Computed values

Compound  Space group  System  experimental value  Functional  Remark  Highest zone-center phonon frequency [cm-1]
ZrHfN2  Pmmn  -  -  PET-OMat-S (machine-learned potential)  without LO-TO splitting  502
TiReSi  P-62m  +2% uniaxial strain along [0001]  -  GGA-PBE  without LO-TO splitting  467
ZnAl  R-3m  +3% biaxial strain in the (0001) plane  -  PBE+D3  without LO-TO splitting  307
Al4Te2SeS  P3m1  -  -  MACE-MPA-0+D3(BJ) (machine-learned potential)  without LO-TO splitting  400
willemite-II Si3N4  I-43d  -  Si3N4 (P63/m): highest zone-centre phonon 1047 cm⁻¹ (Raman)  GGA-PBEsol  without LO-TO splitting  921
tantalum(IV) sulfide  -  2D form, +4% biaxial strain in its plane  -  CHGNet 0.3.0 (machine-learned potential)  without LO-TO splitting  341
SiGe  P-6m2  -0.8% biaxial strain in the (0001) plane  Si0.5Ge0.5 (diamond-type random alloy, Fd-3m): highest zone-centre phonon 490 cm⁻¹ (film, 300 K, Raman scattering)  r²SCAN  without LO-TO splitting  473
LaIrSi3  I4mm  -  -  MACE-MPA-0 (machine-learned potential)  without LO-TO splitting  367
Pd2InGe  Pmn21  -  -  PET-OMAD-S (machine-learned potential)  without LO-TO splitting  234
MgZnO2  P3m1  -1.5% biaxial strain in the (0001) plane  -  GGA-PBEsol  without LO-TO splitting  549
KYSn2O6  Fm-3m  -  -  GGA-PBEsol  without LO-TO splitting  850
AlBN2  R3m  -2% biaxial strain in the (0001) plane  -  SevenNet-l3i5 (machine-learned potential)  without LO-TO splitting  939
BaTiTe2H2  Pmm2  +2.25% biaxial strain in the (100) plane  -  GGA-PBE  without LO-TO splitting  1261
Pt2Al3  P-3m1  -1.6% biaxial strain in the (0001) plane  -  MACE-MPA-0 (machine-learned potential)  without LO-TO splitting  337
TaSiGe2  P-4m2  -  -  PET-OMat-S (machine-learned potential)  without LO-TO splitting  324
Mg3ZnO4  R-3m  -  -  GGA-PBE  without LO-TO splitting  634
magnesium dichloride  Pnnm  -  -  GGA-PBEsol  without LO-TO splitting  319
Na2Cd2CTe  Pmm2  -  -  PET-OMat-S (machine-learned potential)  without LO-TO splitting  572
ScInTe3  P3m1  -  -  PET-OMAD-S+D3(BJ) (machine-learned potential)  without LO-TO splitting  300
ScAgSTe  Pmm2  -  -  GGA-PBEsol  without LO-TO splitting  317
GaAlBi2  P3m1  -  -  PBEsol+D3(BJ)  without LO-TO splitting  298
cubic perovskite potassium niobium oxide  -  +2.4% uniaxial strain along [111]  unstrained KNbO3 (cubic, Pm-3m): highest zone-centre phonon 815 cm⁻¹ (1180 K, LO3 mode, IR reflectance)  PET-MAD-S 1.6 (machine-learned potential)  without LO-TO splitting  456
Al7As3Sb4  Cm  -  -  PET-OMAD-S (machine-learned potential)  without LO-TO splitting  345
SbRuO3  R3c  -  -  SevenNet-l3i5 (machine-learned potential)  without LO-TO splitting  627